Simulation summary

V2MoSn (Ama2) by r²SCAN → lattice constant a 4.980 Å, lattice constant b 7.039 Å, lattice constant c 7.085 Å, density 8.466 g/cm³, mean distance to the nearest neighbour 2.550 Å, shortest distance from Sn to its first shell of neighbours 2.756 Å
MnPtNiGa (F-43m), at 4 GPa by PBEsol → lattice constant a 5.911 Å, density 12.17 g/cm³, mean distance to the nearest neighbour 2.560 Å
In2Te (Cmcm), at 1 GPa by r²SCAN → lattice constant a 4.351 Å, lattice constant b 13.04 Å, lattice constant c 6.307 Å, density 6.630 g/cm³, mean distance to the nearest neighbour 3.058 Å, shortest distance from In to its first shell of neighbours 3.048 Å [measured: In2Te (phase not stated) at ambient pressure: density 6.47 g/cm³]
Nb3TaVN5 (Cm), under biaxial strain of +2% in the (001) plane by r²SCAN → lattice constant a 7.745 Å, lattice constant b 2.979 Å, lattice constant c 9.798 Å, density 8.982 g/cm³, mean distance to the nearest neighbour 2.168 Å, shortest distance from Nb to its first shell of neighbours 2.109 Å
Pb2CoTeO6 (R-3) by HSE06 → lattice constant a 5.696 Å, lattice constant c 13.74 Å, density 8.991 g/cm³, mean distance to the nearest neighbour 2.073 Å, shortest distance from Te to its first shell of neighbours 1.921 Å, longest distance from Te to its first shell of neighbours 1.921 Å [measured: a = 5.678 Å (rhombohedral ordered double perovskite, 295 K, hexagonal setting, X-ray powder diffraction); Pb2CoTeO6 (cubic, Fm-3m): density 8.994 g/cm³ (single crystal, X-ray density from cell)]
CdGaSbS (R3m) by r²SCAN → lattice constant a 4.261 Å, lattice constant c 20.75 Å, density 5.129 g/cm³, mean distance to the nearest neighbour 2.477 Å, shortest distance from Sb to its first shell of neighbours 2.617 Å, longest distance from Sb to its first shell of neighbours 2.789 Å
Ta3Nb2Rh (P4/mmm), under biaxial strain of -0.75% in the (001) plane by r²SCAN → lattice constant a 3.243 Å, lattice constant c 9.792 Å, density 13.41 g/cm³, mean distance to the nearest neighbour 2.806 Å, shortest distance from Nb to its first shell of neighbours 2.823 Å, longest distance from Nb to its first shell of neighbours 3.341 Å
Ag5SbS4 (C2/m), -2% uniaxial strain along [100] by r²SCAN → lattice constant a 15.72 Å, lattice constant b 3.951 Å, lattice constant c 6.631 Å, density 6.525 g/cm³, mean distance to the nearest neighbour 2.548 Å, shortest distance from S to its first shell of neighbours 2.445 Å [measured: unstrained Ag5SbS4 (stephanite, orthorhombic, Cmc21): density 6.25 g/cm³]